HSE06 run on Zn2HfSiO6 [R3] finished: density = 7.224 g/cm³, mean distance to the nearest neighbour = 1.860 Å, lattice constant a = 5.055 Å, lattice constant c = 13.51 Å, mean distance from the Hf site to its 6 nearest neighbours = 2.083 Å
r2SCAN+rVV10 run on Pb2AlTaO6 [R-3, no. 148] finished: density = 7.781 g/cm³, mean distance to the nearest neighbour = 1.985 Å, lattice constant a = 5.156 Å, lattice constant c = 39.96 Å, mean distance from the Pb site to its 3 nearest neighbours = 2.248 Å
r2SCAN run on LaPtGa3 [I4mm, no. 107] finished: density = 9.005 g/cm³, mean distance to the nearest neighbour = 2.636 Å, lattice constant a = 4.365 Å, lattice constant c = 10.51 Å, mean distance from the Pt site to its 5 nearest neighbours = 2.497 Å
PBEsol run on Mo5Pt4Mn [P4/mmm] finished: density = 15.06 g/cm³, mean distance to the nearest neighbour = 2.661 Å, lattice constant a = 2.700 Å, lattice constant c = 19.90 Å, mean distance from the Mo site to its 12 nearest neighbours = 2.739 Å
r2SCAN run on CaCoAgSi2 [I-4m2, no. 119] finished: density = 5.108 g/cm³, mean distance to the nearest neighbour = 2.563 Å, lattice constant a = 4.119 Å, lattice constant c = 10.08 Å, mean distance from the Ag site to its 4 nearest neighbours = 2.451 Å
r2SCAN run on Al5N3As2 [C2] finished: density = 3.792 g/cm³, mean distance to the nearest neighbour = 2.021 Å, lattice constant a = 10.71 Å, lattice constant b = 4.868 Å, lattice constant c = 7.647 Å, β of the conventional cell = 134.1 °
r2SCAN run on Cd3SnSe3Te [Amm2, no. 38] finished: density = 6.743 g/cm³, mean distance to the nearest neighbour = 2.876 Å, lattice constant a = 4.171 Å, lattice constant b = 11.67 Å, lattice constant c = 8.304 Å, mean distance from the Cd site to its 6 nearest neighbours = 2.918 Å
HSE06 run on PbSiO4 [F-43m] finished: density = 3.484 g/cm³, mean distance to the nearest neighbour = 1.671 Å, lattice constant a = 8.294 Å, mean distance from the Pb site to its 4 nearest neighbours = 1.983 Å
PBEsol run on bismuth monophosphide [R3m, no. 160], at 0.5 GPa finished: density = 8.114 g/cm³, mean distance to the nearest neighbour = 2.744 Å, shortest distance from Bi to another atom = 2.744 Å
r2SCAN run on WMoRuCo5 [P1, no. 1] finished: density = 11.96 g/cm³, mean distance to the nearest neighbour = 2.497 Å, lattice constant a = 6.570 Å, lattice constant b = 6.576 Å, lattice constant c = 6.576 Å
r2SCAN run on ordered CaZn2S2.5Te0.5 [P3, no. 143] finished: density = 3.570 g/cm³, mean distance to the nearest neighbour = 2.418 Å, lattice constant a = 7.215 Å, lattice constant c = 6.495 Å, mean distance from the Ca site to its first shell of neighbours = 2.664 Å
r2SCAN run on AgPd7Al8 [Cm, no. 8] finished: density = 7.155 g/cm³, mean distance to the nearest neighbour = 2.535 Å, lattice constant a = 12.07 Å, lattice constant b = 6.181 Å, lattice constant c = 8.974 Å, β of the conventional cell = 132.2 °
r2SCAN+D3(BJ) run on TaMn2S6 [C2/m, no. 12], alternating spin-up and spin-down (010) planes finished: density = 4.700 g/cm³, mean distance to the nearest neighbour = 2.352 Å
r2SCAN run on Ni6InGaN [P4/nmm, no. 129] finished: density = 8.994 g/cm³, mean distance to the nearest neighbour = 2.035 Å, lattice constant a = 5.250 Å, lattice constant c = 7.378 Å
HSE06 run on Be2GeSiAs4 [Ama2] finished: density = 4.513 g/cm³, mean distance to the nearest neighbour = 2.272 Å, lattice constant a = 7.576 Å, lattice constant b = 7.575 Å, lattice constant c = 10.73 Å
r2SCAN run on beryllium silicon nitride [P3m1, no. 156] finished: density = 3.209 g/cm³, mean distance to the nearest neighbour = 1.718 Å, lattice constant a = 2.878 Å, lattice constant c = 4.697 Å, shortest distance from Be to another atom = 1.734 Å; vs measured: BeSiN2 (wurtzite, P63mc): density = 3.24 g/cm³ (X-ray density)
r2SCAN run on YSc4Ni5 [P4/mmm, no. 123] finished: density = 5.733 g/cm³, mean distance to the nearest neighbour = 2.729 Å, lattice constant a = 3.202 Å, lattice constant c = 15.88 Å, mean distance from the Ni site to its first shell of neighbours = 2.905 Å
r2SCAN run on NaRhCl6 [R-3, no. 148] finished: density = 3.045 g/cm³, mean distance to the nearest neighbour = 2.366 Å, lattice constant a = 6.250 Å, mean distance from the Cl site to its first shell of neighbours = 2.306 Å
r2SCAN+rVV10 run on Ti3WSe3Te5 [P3m1, no. 156] finished: density = 6.529 g/cm³, mean distance to the nearest neighbour = 2.666 Å, lattice constant a = 3.595 Å, lattice constant c = 27.33 Å, mean distance from the W site to its 6 nearest neighbours = 2.668 Å
PBEsol run on TaIr2In [P4/mmm] finished: density = 17.26 g/cm³, mean distance to the nearest neighbour = 2.761 Å, lattice constant a = 3.333 Å, lattice constant c = 5.892 Å, mean distance from the Ir site to its 9 nearest neighbours = 2.783 Å
r2SCAN run on Rb2TaBr6 [Fm-3m, no. 225] finished: density = 4.627 g/cm³, mean distance to the nearest neighbour = 2.828 Å, lattice constant a = 10.61 Å, mean distance from the Rb site to its 12 nearest neighbours = 3.751 Å; vs measured: a = 10.62 Å (single crystal, 296 K, single-crystal X-ray diffraction)
r2SCAN+rVV10 run on NbMoSeTe3 [P-6m2, no. 187] finished: density = 7.166 g/cm³, mean distance to the nearest neighbour = 2.713 Å, lattice constant a = 3.559 Å, lattice constant c = 27.48 Å, mean distance from the Nb site to its 6 nearest neighbours = 2.702 Å
r2SCAN run on Li5AgSe4 [C2/m, no. 12] finished: density = 3.432 g/cm³, mean distance to the nearest neighbour = 2.529 Å, lattice constant a = 6.025 Å, lattice constant b = 12.44 Å, lattice constant c = 6.057 Å, β of the conventional cell = 102.3 °
PBEsol run on Li3Y3Pd2PtSi3 [Cm, no. 8], Cm ordered phase finished: density = 6.651 g/cm³, mean distance to the nearest neighbour = 2.742 Å, lattice constant a = 7.810 Å, lattice constant b = 13.52 Å, lattice constant c = 7.818 Å, β of the conventional cell = 109.4 °